First-principles data

Compound; Symmetry; System; Method; Calculated band gap [eV]; measured
diamond cubic Si; Fd-3m; -; GGA-PBEsol; 0.47; band gap 1.1 eV (diamond cubic)
monoclinic ScInSi₂O₇; C2; +2% biaxial strain in the (001) plane; GGA-PBEsol; 3.42; -
TaNBr; P3m1; at 3 GPa; GGA-PBEsol; 0.00; -
orthorhombic NaLaZr₂O₆; Pmm2; -; HSE06@PBE; 5.40; -
trigonal Ge₂InSbTe₅; P3m1; -1.6% uniaxial strain along [1-100]; rev-vdW-DF2; 0.00; -
MoSSe; -; nanosheet; HSEsol; 2.09; -
hexagonal Sc₂BiAlO₆; P6̄m2; at 16 GPa; GGA-PBE; 1.55; -
triclinic ordered Se₁.₅S₅.₅As; P1̄; +1.6% uniaxial strain along [001]; PBE+D3; 0.79; -